With r2SCAN meta-GGA, we obtain for a neutral Sc-on-Bi antisite in ScBiO3 in P-1 (30-atom cell) (remark: doubtful: the cells may differ in a second way, such as a distortion that only some of them made, so their differences needn't come from the stated change) an onset of strong absorption (10 per μm) of 3.637 eV, a reflectance at 589 nm of 16.51 %, a refractive index at 589 nm of 2.369, a refractive index at 193 nm of 2.371 and an extinction coefficient at 193 nm of 1.611. Calculations on neutral interstitial B (Bᵢ) in RbMgBO₃ in P2₁3 (24-atom simulation cell) with SCAN yield an onset of strong absorption (10 per μm) of 5.236 eV, a reflectance at 589 nm of 6.975 %, a refractive index at 589 nm of 1.718, an extinction coefficient at 589 nm of 0.004, a refractive index at 193 nm of 1.765 and an extinction coefficient at 193 nm of 0.248. With HSE06 hybrid DFT, we obtain for ordered BeSe₀.₅Te₀.₅ in I4̄2d an onset of strong absorption (10 per μm) of 4.778 eV, a reflectance at 589 nm of 19.83 %, a refractive index at 589 nm of 2.605, an extinction coefficient at 589 nm of 0.000, a refractive index at 193 nm of 3.127 and an extinction coefficient at 193 nm of 2.915. Calculations on ZnSe in P42/mnm with DFT (PBEsol) yield an onset of strong absorption (10 per μm) of 3.007 eV, a refractive index at 193 nm of 2.275 and an extinction coefficient at 193 nm of 2.279. Experiment gives ZnSe (F-43m) a refractive index of 2.4462 (polycrystal, at 2000 nm, 293 K). With PBE0, we obtain for KAu₂AsSe₄ in I222 an onset of strong absorption (10 per μm) of 2.809 eV, a reflectance at 589 nm of 21.48 %, a refractive index at 589 nm of 2.728, an extinction coefficient at 589 nm of 0.016, a refractive index at 193 nm of 1.891 and an extinction coefficient at 193 nm of 1.409. With rev-vdW-DF2, we obtain for SnPtS₂Se₂ in C2/m an onset of strong absorption (10 per μm) of 1.128 eV, a reflectance at 589 nm of 46.50 %, a refractive index at 589 nm of 4.012, an extinction coefficient at 589 nm of 2.208, a refractive index at 193 nm of 1.668 and an extinction coefficient at 193 nm of 2.086. With r2SCAN meta-GGA, we obtain for CsLiGeF₆ in C2 an onset of strong absorption (10 per μm) of 8.088 eV, a reflectance at 589 nm of 2.959 %, a refractive index at 589 nm of 1.415, an extinction coefficient at 589 nm of 0.000, a refractive index at 193 nm of 1.520 and an extinction coefficient at 193 nm of 0.000. Calculations on arsenopyrite-type RhP₂ in P2₁/c with v2-sregTM yield an onset of strong absorption (10 per μm) of 1.330 eV, a reflectance at 589 nm of 47.80 %, a refractive index at 589 nm of 5.099, an extinction coefficient at 589 nm of 1.368, a refractive index at 193 nm of 1.800 and an extinction coefficient at 193 nm of 2.271. With r2SCAN meta-GGA, we obtain for InGaAlAsSb2 in P1 an onset of strong absorption (10 per μm) of 1.823 eV, a reflectance at 589 nm of 41.81 %, a refractive index at 589 nm of 4.389, an extinction coefficient at 589 nm of 1.061, a refractive index at 193 nm of 0.929 and an extinction coefficient at 193 nm of 2.430. With DFT (PBEsol), we obtain for ScInCrWO8 in P3m1 an onset of strong absorption (10 per μm) of 2.060 eV, a reflectance at 589 nm of 25.58 %, a refractive index at 589 nm of 2.896, an extinction coefficient at 589 nm of 0.622, a refractive index at 193 nm of 1.824 and an extinction coefficient at 193 nm of 1.554. With HSE06 hybrid DFT, we obtain for Na5AgAs2S8 in Pm an onset of strong absorption (10 per μm) of 3.603 eV, a reflectance at 589 nm of 12.61 %, a refractive index at 589 nm of 2.101, a refractive index at 193 nm of 2.088 and an extinction coefficient at 193 nm of 0.891. With TASK, we obtain for Sc₄C₃ in I4̄3d an onset of strong absorption (10 per μm) of 1.638 eV, a reflectance at 589 nm of 41.30 %, a refractive index at 589 nm of 4.335, an extinction coefficient at 589 nm of 1.038, a refractive index at 193 nm of 2.205 and an extinction coefficient at 193 nm of 1.547. Calculations on BeAg₂SiSe₄ in I4̄ with HSE06 hybrid DFT yield an onset of strong absorption (10 per μm) of 3.497 eV, a reflectance at 589 nm of 20.16 %, a refractive index at 589 nm of 2.630, an extinction coefficient at 589 nm of 0.000, a refractive index at 193 nm of 2.355 and an extinction coefficient at 193 nm of 1.711. With rev-vdW-DF2, we obtain for CuC4N6 in P42/mnm an onset of strong absorption (10 per μm) of 4.369 eV, a reflectance at 589 nm of 9.344 %, a refractive index at 589 nm of 1.874, an extinction coefficient at 589 nm of 0.092, a refractive index at 193 nm of 1.198 and an extinction coefficient at 193 nm of 1.502. With DFT (PBEsol), we obtain for ordered ZnSn₀.₅Ge₀.₅N₂ in Pmn2₁ an onset of strong absorption (10 per μm) of 2.779 eV, a reflectance at 589 nm of 21.38 %, a refractive index at 589 nm of 2.673, an extinction coefficient at 589 nm of 0.330, a refractive index at 193 nm of 2.370 and an extinction coefficient at 193 nm of 1.288. Calculations on Cd replacing Ti (CdTi) in lithium niobate-type MgTiO₃ (1/8 substitution) with DFT (PBEsol) yield an onset of strong absorption (10 per μm) of 0.595 eV, a reflectance at 589 nm of 11.97 %, a refractive index at 589 nm of 2.051, an extinction coefficient at 589 nm of 0.108, a refractive index at 193 nm of 2.309 and an extinction coefficient at 193 nm of 1.026.